Task: estimate the DFT (r2SCAN) result for Zn₂Y₂Cu₂As₃P (No. 8) ((001) plane strained biaxially by +1%).
Answer: volume 19.2 Å3/atom

Q: What does DFT (r2SCAN) give for Hf2ZrPb3 (Cmmm)?
A: The volume is 23.7 Å3/atom.

Q: What does DFT (r2SCAN) give for MgCdS₂ (No. 160) ((0001) plane strained biaxially by -1.5%)?
A: The volume is 23.6 Å3/atom.

Q: What does r²SCAN+rVV10 give for TiSnSSe₃ (No. 156) (at 1.5 gigapascals)?
A: The volume is 22.6 Å3/atom.

Task: estimate the MACE-MPA-0 (machine-learned potential) result for epsilon-Au₃In.
Answer: volume 19.0 Å3/atom
Experimentally, it has a volume of 17.98 Å³/atom (diffraction).

Q: What does PET-OMat-S (machine-learned potential) give for Zn₃InAl (No. 186)?
A: The volume is 18.2 Å3/atom.

Q: What does r²SCAN+SOC give for TiRu₂PtAl₂ (No. 65)?
A: The volume is 13.9 Å3/atom.

Q: What does DFT (r2SCAN) give for ZrHf₂TaN₄ (No. 10)?
A: The volume is 11.4 Å3/atom.

Q: What does PET-OMat-S (machine-learned potential) give for SrLa₂SnO₆ (No. 148) ([11-20] axis strained uniaxially by -3%)?
A: The volume is 16.0 Å3/atom.

Task: estimate the OFR2 result for Ti2NbSi2 (P4/mbm) (+3% uniaxial strain along [110]).
Answer: volume 15.4 Å3/atom

Task: estimate the MACE-MPA-0 (machine-learned potential) result for FeGe2 (I4/mcm) (at 6 GPa).
Answer: volume 13.9 Å3/atom

Task: estimate the r²SCAN+rVV10 result for Ag₃Co₃SeS₅ (No. 8).
Answer: volume 17.4 Å3/atom

Task: estimate the MS1 result for Ca₃SeC₃ (No. 65).
Answer: volume 21.6 Å3/atom

Task: estimate the hybrid DFT (HSE06) result for RuB (P-6m2) (+1.2% biaxial strain in the (11-20) plane).
Answer: volume 10.0 Å3/atom

Q: What does HISS give for SrYZn₄ (No. 71)?
A: The volume is 22.7 Å3/atom.

Task: estimate the DFT (r2SCAN) result for BaMg2AgIn (I4mm).
Answer: volume 28.4 Å3/atom

Task: estimate the DFT-PBEsol result for WSi (No. 129) ([100] axis strained uniaxially by +2%).
Answer: volume 14.0 Å3/atom

Q: What does DFT (r2SCAN) give for CdAlSiN3 (P21)?
A: The volume is 11.3 Å3/atom.

Task: estimate the r²SCAN+D3(BJ) result for PdNb₂S₄Se₂ (No. 12) ([010] axis strained uniaxially by +0.5%).
Answer: volume 20.2 Å3/atom

Q: What does DFT (r2SCAN) give for Ti₂MoPd (No. 123)?
A: The volume is 15.6 Å3/atom.

Q: What does r²SCAN+rVV10 give for Fe₂AlGa₃ (No. 5)?
A: The volume is 13.3 Å3/atom.

Task: estimate the DFT-PBEsol result for Ba₂TeO (No. 123).
Answer: volume 33.5 Å3/atom
Experimentally, Ba2TeO (P4/nmm) has a volume of 31.49 Å³/atom (200 K, diffraction).

Q: What does vdW-DF-C09 give for BaLaAgS₃ (No. 63) ([001] axis strained uniaxially by +1.5%)?
A: The volume is 25.4 Å3/atom.

Q: What does MS-PBEl give for Pd₅AgSi (No. 123)?
A: The volume is 15.3 Å3/atom.

Q: What does DFT-PBEsol give for CaAuSi (No. 51)?
A: The volume is 21.5 Å3/atom.

Q: What does DFT-PBEsol give for Rb₄AuBr₃ (No. 65)?
A: The volume is 40.3 Å3/atom.

Task: estimate the PET-MAD-S 1.6 (machine-learned potential) result for A15 V3Sn (Pm-3n) (-0.5% uniaxial strain along [110]).
Answer: volume 14.9 Å3/atom
Measurements on unstrained V3Sn (Pm-3n) find a volume of 15.35 Å³/atom (diffraction).

Task: estimate the HSE06+D3 result for In₂Br₄ICl (No. 8).
Answer: volume 33.3 Å3/atom

Task: estimate the hybrid DFT (HSE06) result for KBC (P-6m2).
Answer: volume 11.5 Å3/atom

Task: estimate the DFT (r2SCAN) result for TaV2Mo5 (I4/mmm).
Answer: volume 15.2 Å3/atom

Task: estimate the PET-OMat-S (machine-learned potential) result for Ta₃NbW₂Mo₂ (No. 25).
Answer: volume 17.0 Å3/atom

Task: estimate the DFT (r2SCAN) result for ScTi₅W₂Zn₄ (No. 139).
Answer: volume 16.2 Å3/atom